Computed values

Experiment gives Co2SrP2 (I4/mmm) a volume of 16.71 Å³/atom (diffraction). When Co2SrP2 in P3_221 is calculated with HSE, the volume is 16 Å^3/atom. We ran PET-OMat-S (machine-learned potential) on GaPt2Zn in I4/mmm and found that its formation enthalpy is -0.6 eV atom⁻¹. We ran r²SCAN on TiSi3C4 in Amm2 (+2% biaxial strain in the (001) plane) and found that its a-axis lattice constant is 3.195 Å, its b is 6.441 Å, its cell parameter along the c axis is 8.763 Å, its calculated density is 3.318 g/cm³, its average distance from each atom to its closest neighbor is 1.916 Å and its minimum distance from C to its nearest neighbors is 1.894 Å. When Ga2In2As3Sb in P3m1 (-1% biaxial strain in the (0001) plane) is calculated with rev-vdW-DF2, the volume is 27 Å^3/atom. When GeZr2S3Se3 in P3m1 (+1.5% biaxial strain in the (10-10) plane, other dimensions held) is calculated with r²SCAN+rVV10 (remark: without LO-TO splitting), the highest-frequency Γ mode without LO–TO splitting is 337 cm⁻¹. When MgSiAsP in I2_12_12_1 is calculated with r²SCAN, the calculated density is 2.977 g/cm³, the average distance from each atom to its closest neighbor is 2.359 Å, the a-axis lattice constant is 5.779 Å, the b is 5.854 Å, the cell parameter along the c axis is 10.44 Å and the average of the 4 shortest interatomic distances from the Si site is 2.306 Å. When V3TaCN3 in P4mm is calculated with PET-OMat-S (machine-learned potential), the formation enthalpy is -0.9 eV atom⁻¹. When TiMoSi4C6 in Pmm2 is calculated with SCAN, the calculated E_gap is 0.0 eV.